Computed values

Co5Ge6NiZr [#35], +1% biaxial strain in the (010) plane; MACE-MPA-0 (machine-learned potential); volume: 13.6 Å³/atom
VBr3, sheet, on the lattice of VCl3; PBEsol; calculated band gap: 0.00 eV
HfPtS3Se3Zr [#8]; r2SCAN; hole mass (harmonic mean over directions): 0.528 m_e; median energy of the optical transitions: 3.381 eV
Cu3Pb [R-3m]; r2SCAN; calculated band gap: 0.00 eV
AgBr2Cl2LiTl2 [#25]; PBEsol; calculated smallest direct gap: 2.392 eV
Ba2CuO6W [#139], +1% biaxial strain in the (001) plane; SevenNet-0 (machine-learned potential); energy relative to the unstrained cell: 1.601 meV/atom; mean in-plane stress, positive in tension: 1.722 GPa
Ag3As2Ce [#164]; SevenNet-0 (machine-learned potential); energy of formation: -0.42 eV/atom
RuSb4 [#20]; LDA; lowest optical phonon at the zone centre (negative if imaginary): 62.56 cm⁻¹
Ni7Ge2Si2 [P3m1], at 6 GPa; r2SCAN; change in volume: -2.961 %
Ag3Ba2Sn3SrY3 [#44], +1% biaxial strain in the (100) plane; r2SCAN; volume: 29.8 Å³/atom
AsBiPbRb2Sn [#8]; PBEsol; energy of formation: -0.27 eV/atom
Ag3PS4 [#121], -3% biaxial strain in the (001) plane, other dimensions held; evGW@r²SCAN; calculated smallest direct gap: 2.807 eV; vs observed: unstrained Ag3PS4 (Pmn21): band gap = 2.43 eV (powder, diffuse reflectance)